First-principles data

At the HSE06 hybrid DFT level, 1T-HfSe2 shows a calculated smallest direct band-gap energy Eg,dir of 2.25 eV. As measured, it has a smallest direct gap of 2.02 eV (1T, reflectivity).

According to r2SCAN meta-GGA, Mg3SbN in P63/mmc (remark: the magnetic order is undecided) has a highest magnetic moment on any atom of 0.16 Bohr magnetons, a net magnetization of 0.02 T, an absolute value of the spin polarization at EF of 43 % and an energy of the lowest non-ferromagnetic order relative to the ferromagnetic state of 10 meV per magnetic atom.

According to DFT (PBE), LuNbCS in R3m has a magnetic moment of 0.00 μB/atom.

According to r2SCAN meta-GGA, Ca(O2)2 in I4/mcm has a highest magnetic moment on any atom of 0.27 Bohr magnetons, a net magnetization of 0.00 T and an energy of the lowest non-ferromagnetic order relative to the ferromagnetic state of -13 meV per magnetic atom.

According to HSE06 hybrid DFT, delafossite AgTaN2 has a calculated bandgap energy of 1.77 eV.

According to r2SCAN meta-GGA, Cs2CoMnS4 in C2/c has a V/N of 29.1 Å3/atom.

According to HSE06 hybrid DFT, Sr2SnCl6 in Immm has a calculated smallest direct band-gap energy Eg,dir of 4.69 eV.

According to r2SCAN meta-GGA, Ba2MgS2F2 in I-4m2 has an enthalpy of formation of -2.83 eV/atom.

According to r2SCAN+U, MgFeF6 in P-1 has a calculated smallest direct band-gap energy Eg,dir of 0.80 eV.

According to HSE06 hybrid DFT, CsAuS3 in P21/c has a calculated bandgap energy of 2.48 eV.

At the r2SCAN+U level, KCoMn2O6 in Cmcm (remark: the magnetic order is undecided) shows a highest magnetic moment on any atom of 2.66 Bohr magnetons, a net magnetization of 0.52 T and an energy of the lowest non-ferromagnetic order relative to the ferromagnetic state of 0.0 meV per magnetic atom.

At the r2SCAN meta-GGA level, La2FeSb4 in P-421m shows a calculated bandgap energy of 0.00 eV.

According to the RPA on formation and cohesion (on PBEsol's orbitals), Ag3Sb in Pmmn has a ΔEf^RPA of 0.03 eV/atom and a cohesive energy in the random-phase approximation of 2.67 eV/atom. Experimentally, it has a formation enthalpy of -0.5199 kJ/mol (powder).

At the r2SCAN meta-GGA level, KCu2F5 in Pmc21 shows a crystallographic density Dx of 3.42 g/cc, a formation energy with respect to competing phases of 90 meV per atom and an energy of cohesion of 3.72 eV/atom.

At the DFT (PBE) level, ZrNb5B4 in P4/m (no spin) shows a crystallographic density Dx of 7.61 g/cc, an energy of cohesion of 7.21 eV/atom and a total density of states (TDOS) at EF of 0.38 per eV per atom.

According to r2SCAN meta-GGA, CaY2O4 in Fd-3m has a crystallographic density Dx of 4.23 g/cc, a formation energy with respect to competing phases of 57 meV per atom and an energy of cohesion of 6.73 eV/atom.